Calculations on Ga$_{2}$PtIrSc$_{4}$ in R$\bar{3}$m ((0001) in-plane biaxial strain of +0.8%) with GGA-PBEsol yield a cell parameter a of 4.658 Å, a cell parameter along the c axis of 22.50 Å, a density ρ of 8.323 g/cc, a ⟨d$_{NN}$⟩ of 2.796 Å, a shortest Sc–neighbor distance in the first coordination shell of 2.784 Å and a maximum distance from Sc to its first-shell neighbors of 2.858 Å. With GGA-PBEsol, we obtain for Ta5Ge3 in P63/mcm a cell parameter a of 7.581 Å, a cell parameter along the c axis of 5.284 Å, a density ρ of 14.18 g/cc and a ⟨d$_{NN}$⟩ of 2.626 Å. In experiments on it, a = 7.58, c = 5.23 Å (D8_8). With LDA, we obtain for B2 RuV a cell parameter a of 2.948 Å, a density ρ of 9.856 g/cc and a ⟨d$_{NN}$⟩ of 2.553 Å. In the lab, it shows a = 3.003 Å (polycrystal, X-ray diffraction). With r²SCAN, we obtain for Pd$_{3}$Ti$_{2}$ in Cmcm a cell parameter a of 14.30 Å, a lattice parameter b of 4.696 Å, a cell parameter along the c axis of 4.603 Å, a density ρ of 8.918 g/cc and a ⟨d$_{NN}$⟩ of 2.629 Å. When it is measured, a = 14.33, b = 4.64, c = 4.61 Å (diffraction, on the paper's own axes). With GGA-PBE, we obtain for ZrP$_{2}$ in Pnma (uniaxial strain ∥ [010]: +1%) a cell parameter a of 6.490 Å, a lattice parameter b of 3.556 Å, a cell parameter along the c axis of 8.785 Å, a density ρ of 5.019 g/cc, a ⟨d$_{NN}$⟩ of 2.606 Å and a shortest Zr–neighbor distance in the first coordination shell of 2.712 Å. In the lab, ZrP2 (distorted PbCl2 type, orthorhombic, Pnma) shows a = 6.493, b = 3.512, c = 8.743 Å (Pnma setting, powder XRD, on the paper's own axes). In the lab, unstrained ZrP2 (Pnma) shows a density of 5.098 g/cm³ (X-ray). With r²SCAN, we obtain for Ti$_{2}$HfSr$_{3}$O$_{9}$ in Cmmm a cell parameter a of 5.617 Å, a lattice parameter b of 16.86 Å, a cell parameter along the c axis of 3.997 Å, a density ρ of 5.976 g/cc and a ⟨d$_{NN}$⟩ of 2.113 Å. With GGA-PBEsol, we obtain for Fe7Co4Ni3 in Pm a cell parameter a of 5.597 Å, a lattice parameter b of 3.445 Å, a cell parameter along the c axis of 7.927 Å, a density ρ of 8.811 g/cc, a ⟨d$_{NN}$⟩ of 2.462 Å and a conventional unit-cell parameter β of 98.12 °. Calculations on HfZrN2 in P4/mmm with GGA-PBEsol yield a cell parameter a of 3.201 Å, a cell parameter along the c axis of 4.522 Å, a density ρ of 10.67 g/cc, a ⟨d$_{NN}$⟩ of 2.261 Å, a shortest N–neighbor distance in the first coordination shell of 2.261 Å and a maximum distance from N to its first-shell neighbors of 2.263 Å.